r2SCAN+SOC predicts that Y4SnSbS2 (P2/m, monoclinic) (-2.4% (010) biaxial strain) has an average DOS within approximately ±0.2 eV of the Fermi level of 0.278 states/eV per atom. r2SCAN gives Ag3Te6BrCl2 (P1, triclinic) an average DOS within approximately ±0.4 eV of the Fermi level of 0.229 states/eV per atom. rVV10 predicts that CS2 (R-3c, rhombohedral) has a ΔEf of 0.14 eV atom⁻¹. SevenNet-0 (machine-learned potential) gives SnZn3 (Pm-3m) a lowest zone-centre optic mode frequency (negative when imaginary) of -32.21 cm^-1. rev-vdW-DF2 gives TiAg (Pm-3m) a ΔEf of 0.13 eV atom⁻¹. In experiments on TiAg (P4/nmm), the formation enthalpy is -3.199 kJ/mol (powder, direct synthesis calorimetry). r2SCAN gives ordered GaSb0.5PAs0.5 (Pmm2, orthorhombic) a ΔEf of -0.05 eV atom⁻¹. MACE-MPA-0 (machine-learned potential) gives Al7P4As3 (R3m, rhombohedral) a volume per atom of 21.8 A^3/atom. HSE06+D3(BJ) gives Zr4Se5S3 (Pm) a computed band-gap energy of 0.79 eV. SevenNet-l3i5 (machine-learned potential) gives HfTa2VC3 (R3m, rhombohedral) a ΔEf of -0.62 eV atom⁻¹. LDA gives Ti3NbRu3Co (P4mm) (remark: doubtful) a ΔEf of -0.56 eV atom⁻¹. r2SCAN gives Ba3Ni2O6 (I4/mmm, tetragonal) ((100) biaxial strain, ε∥ = -2.4%, ε⊥ = 0) an average DOS within approximately ±0.4 eV of the Fermi level of 0.482 states/eV per atom, a spin polarization near EF of 30.54 %, a maximum local spin moment of 0.919 μ_B and a mean in-plane stress σ∥ (positive = tensile) of -6.480 GPa. GW (G0W0@r2SCAN) gives ordered Mg0.5Cd0.25Zn0.25S (P3m1, trigonal) a computed band-gap energy of 3.33 eV. rev-vdW-DF2 predicts that ZrNi6Zn (P-6m2, hexagonal) (constrained to the TiNi6Zn lattice) has an average DOS within approximately ±0.2 eV of the Fermi level of 1.057 states/eV per atom. r2SCAN gives Pb4Sn2S3Te3 (P3m1) a mh* (harmonic average over directions) of 0.153 mₑ. LDA gives CaLa2Se3 (P-3m1, trigonal) an average DOS within approximately ±0.2 eV of the Fermi level of 0.437 states/eV per atom. LDA+SOC predicts that MnPtCoAl (F-43m, cubic) has a computed band-gap energy of 0.00 eV.